DFT results

[MACE-MPA-0+D3(BJ) (machine-learned potential)] zinc-blende cadmium(II) telluride: cell volume per atom = 35.1 Å³/atom [observed: volume = 34.01 Å³/atom (diffraction)]
[EAM (force field)] Heusler TiAlCo2: cell volume per atom = 13.8 Å³/atom